DFT results

According to HSEsol, C₆H₁₆ClIN₂Zn (space group C2/c) (pressure: 3 GPa) has a theoretical direct band gap of 5.941 eV.
At the r²SCAN level, Cu₂HgSiS₄ (space group I-42m) (pressure: 8 GPa) shows a theoretical direct band gap of 0.948 eV.
According to HSE, Ba₂YBiO₂Te₃ (space group Cm) has a theoretical direct band gap of 2.709 eV.
At the HSE06+D3 level, C₁₀H₉N₃ (space group P-1) (pressure: 1.5 GPa) shows a theoretical direct band gap of 3.546 eV and a hole conductivity effective mass (directional harmonic mean) of 2.386 m_e.
According to B1WC, Sc₂O₃ (space group P6₃mc) (pressure: 12 GPa) has a theoretical direct band gap of 3.199 eV and a median of the optical transition energies of 8.703 eV. Experiment gives Sc2O3 (bixbyite, Ia-3) at ambient pressure a band gap of 6.3 eV.
According to HSE06+D3(BJ), C₆H₉N₃S₂ (space group P2₁) (+1.5% equibiaxial strain in (001)) (remark: doubtful: the cell isn't fully relaxed) has a theoretical direct band gap of 2.864 eV, a hole conductivity effective mass (directional harmonic mean) of 2.852 m_e, an energy difference ΔE with respect to the unstrained lattice of 0.239 meV per atom and an average in-plane normal stress (+ tensile, − compressive) of 0.273 GPa.
According to HSE, YLuN₂ (space group P-3m1) has a theoretical direct band gap of 1.601 eV.
At the HSE06+D3(BJ) level, BiSb₃P₄S₄ (space group P1) shows a theoretical direct band gap of 1.560 eV.
At the HSE level, K2NiF4-type Ca₂GeO₄ (space group I4/mmm) ((001) in-plane biaxial strain of +1.5%, no out-of-plane cell relaxation) shows a theoretical direct band gap of 5.334 eV, a hole conductivity effective mass (directional harmonic mean) of 1.265 m_e, an energy difference ΔE with respect to the unstrained lattice of 4.707 meV per atom and an average in-plane normal stress (+ tensile, − compressive) of 4.561 GPa.
At the LAK level, AuVF₆ (space group R-3) shows a theoretical direct band gap of 0.835 eV.
According to HSE12s, C7H3F2As (space group P21/m) has a theoretical direct band gap of 3.259 eV.
At the HSE level, BeRuSi (space group I4mm) shows a theoretical direct band gap of 1.400 eV and a hole conductivity effective mass (directional harmonic mean) of 0.158 m_e.
At the HISS level, Ag₂Zn₂AlGaSe₆ (space group P1) (-1.5% uniaxial strain parallel to [010]) shows a theoretical direct band gap of 1.782 eV and a hole conductivity effective mass (directional harmonic mean) of 0.797 m_e.
At the HSE level, beta-MoSi₂ shows a theoretical direct band gap of 1.101 eV and a median of the optical transition energies of 4.189 eV.
At the TASK level, α-La₂WO₆ shows a theoretical direct band gap of 3.827 eV.
At the HSE level, GaSc2N3 (space group Cmcm) (Cmcm order with 44% unlike pairs) shows a theoretical direct band gap of 2.480 eV.
At the rVV10 level, C₇H₅As (space group Pc) shows a theoretical direct band gap of 2.568 eV.
At the r²SCAN level, alpha-Bi₂O₃ (space group P2₁/c) (+1% uniaxial strain parallel to [100]) shows a theoretical direct band gap of 2.910 eV. In the lab, unstrained Bi2O3 (β, tetragonal, P-421c) shows a band gap of 2.58 eV.
At the GW (G0W0 from r2SCAN) level, Ga₄B₃As₇ (space group R3m) (+2% equibiaxial strain in (0001)) shows a theoretical direct band gap of 0.779 eV.
At the r²SCAN level, Pb₄SnSe₂Te₃ (space group R-3m) (+0.75% equibiaxial strain in (0001)) shows a theoretical direct band gap of 0.655 eV.
According to r²SCAN, Cd₂Zn₆S₅Te₃ (space group P3m1) has a theoretical direct band gap of 0.163 eV.
According to HSE06+D3(BJ), HfSnPtS₆ (space group P3m1) (constrained to the HfSnPtSe₆ lattice) has a theoretical direct band gap of 2.040 eV.
According to PBE0, In₇P₆Sb (space group Cm) has a theoretical direct band gap of 1.467 eV.
At the HSE level, AuLiS (space group Cmcm) shows a theoretical direct band gap of 2.723 eV.
At the rSCAN level, SnPb₄S₂Te₃ (space group I4mm) (-0.8% equibiaxial strain in (001)) shows a theoretical direct band gap of 0.199 eV.
At the HSE level, BiO₂ (space group C2/c) (+3% equibiaxial strain in (001)) shows a theoretical direct band gap of 2.034 eV. In the lab, unstrained BiO2 (C2/c) shows a band gap of 2.0 eV (powder).
According to GW (G0W0 from HSE06), LiAlSiGeO6 (space group P2) (+0.5% biaxial strain in the (010) plane) has a theoretical direct band gap of 8.184 eV.
According to HSE06+D3(BJ), C₁₈Br₆ (space group Fdd2) (pressure: 1.5 GPa) has a theoretical direct band gap of 2.099 eV.
According to HSE, Ge₂N₂O (space group Cmc2₁) (under +2.25% shear between [100] and [010]) has a theoretical direct band gap of 4.599 eV, an energy difference ΔE with respect to the unstrained lattice of 1.116 meV per atom and a shear stress component of 1.138 GPa.
According to r²SCAN, Ca₂BiNbO₆ (space group C2/m) has a theoretical direct band gap of 2.393 eV.
According to r2SCAN+D4, C₁₄H₁₂O₈S₄ (space group P-1) (+1% uniaxial strain parallel to [001]) has a theoretical direct band gap of 0.923 eV.
At the HSE level, TiSn₃S₇Se (space group R3m) shows a theoretical direct band gap of 1.387 eV.